Q: What does HSE06 give for RbAu(SO4)2 (P-1)?
A: The calculated band gap Eg is 3.6 eV.

Task: estimate the GGA-PBEsol result for orthorhombic RbBF₄ (Pnma) (compare: elements).
Answer: volume calculated with the PBEsol functional 15.45 Å^3/atom and E_f (PBEsol) -3.053 eV atom⁻¹
Measurements on RbBF4 (Pnma) find a volume of 15.61 Å³/atom (diffraction) and a formation enthalpy of -1880 kJ/mol.

Q: What does r2SCAN+U give for orthorhombic ZnCoO₂ (zinc cobalt oxide) (Pna2₁)?
A: The mean atomic volume is 12 Å^3/atom.

Q: What does r2SCAN+U give for AgNiFeF6 (P4/nmm)?
A: The mean atomic volume is 13 Å^3/atom.

Task: estimate the r²SCAN result for trigonal LuY₂P₃ (lutetium yttrium phosphide) (P3̄m1) (species: P).
Answer: mean energy to give off all its P as a solid 3.69 eV per P atom and gravimetric phosphorus release capacity 20.8 %

Task: estimate the GGA-PBE result for double perovskite LiLa₂IrO₆.
Answer: enthalpy of formation -2.3 eV atom⁻¹

Q: What does r2SCAN+rVV10 give for rhombohedral Ac₂GeI₂ (R3̄m)?
A: The mean atomic volume is 41 Å^3/atom.

Q: What does PBE+U give for monoclinic Ba₂Co₂O₅ (barium cobalt oxide) (C2/c)?
A: The maximum local magnetic moment is 2.67 Bohr magnetons, the μ_0M_s is 0.00 T and the lowest energy among non-FM spin configurations, referenced to FM is -264 meV per magnetic atom.

Task: estimate the PBE+U fit to orders, Monte Carlo result for VOF (Pmn21) (transition: Curie).
Answer: Curie temperature from energy mapping 245 K

Q: What does HSE06 give for cubic CoS (cobalt sulfide) (F4̄3m)?
A: The maximum local magnetic moment is 2.50 Bohr magnetons, the μ_0M_s is 0.00 T and the lowest energy among non-FM spin configurations, referenced to FM is -105 meV per magnetic atom.

Q: What does HSE06 give for cubic SbSI (F4̄3m)?
A: The calculated band gap Eg is 2.0 eV.
As measured, SbSI (phase not stated) has a band gap of 1.8 eV (indirect, microrods).

Q: What does r²SCAN give for tetragonal HgCdTe₂ (mercury cadmium telluride) (P4̄m2)?
A: The r2SCAN electronic dielectric constant is 10.76.

Task: estimate the r2SCAN+rVV10 result for monoclinic CdVAsO₆ (Cm).
Answer: mean atomic volume 12 Å^3/atom

Q: What does r2SCAN+rVV10 give for K2ClF (R-3m)?
A: The enthalpy of formation is -2.6 eV atom⁻¹.

Q: What does r2SCAN+U give for KCrVF6 (Pmmm)?
A: The density is 3.34 g cm⁻³, the decomposition energy ΔEd (compound minus competing phases) is 14 meV/atom and the electronic density of states at the Fermi level N(EF) is 0.19 per eV per atom.

Task: estimate the r²SCAN result for Sc7Cl10 (Cm).
Answer: mean atomic volume 25 Å^3/atom
Experiment gives Sc7Cl10 (C2/m) a volume of 23.71 Å³/atom (diffraction).

Task: estimate the GGA-PBE result for monoclinic K₂LiSbS₃ (Cc).
Answer: density 2.51 g cm⁻³, decomposition energy ΔEd (compound minus competing phases) 53 meV/atom and cohesive energy of the solid 3.13 eV atom⁻¹

Task: estimate the r²SCAN result for rhombohedral Na₃O(CN) (R3m).
Answer: enthalpy of formation -0.8 eV atom⁻¹

Q: What does r2SCAN+U give for orthorhombic NiO(OH) (Pmn2₁)?
A: The mean atomic volume is 7 Å^3/atom.

Task: estimate the GGA-PBE result for orthorhombic K₃MnO₄ (potassium manganese oxide) (Pmn2₁).
Answer: net spin moment 0.2 μ_B/atom

Q: What does r2SCAN+rVV10 give for rhombohedral Al₃AsO₆ (R3)?
A: The density is 4.01 g cm⁻³, the decomposition energy ΔEd (compound minus competing phases) is 71 meV/atom and the cohesive energy of the solid is 5.92 eV atom⁻¹.

Task: estimate the r²SCAN result for orthorhombic intermetallic YIr₂Ga₃ (Cmmm).
Answer: net spin moment 0.0 μ_B/atom

Q: What does r2SCAN+rVV10 give for triclinic Tl₂PS₃ (P1̄) (non-spin-polarized)?
A: The density is 5.70 g cm⁻³ and the cohesive energy of the solid is 3.40 eV atom⁻¹.

Task: estimate the HSEsol result for orthorhombic Cs₂PdSb₂ (cesium palladium antimonide) (Cmcm).
Answer: mean atomic volume 41 Å^3/atom